Calculated properties

Task: estimate the revPBE+D3 result for monoclinic Sr2CaWO6 in P21/c.
Answer: V/N 13.9 A^3/atom
As measured, it has a volume of 13.84 Å³/atom (293 K, diffraction).

Q: What does r2SCAN+D4 give for LuAg2 in I4/mmm?
A: The V/N is 19.8 A^3/atom.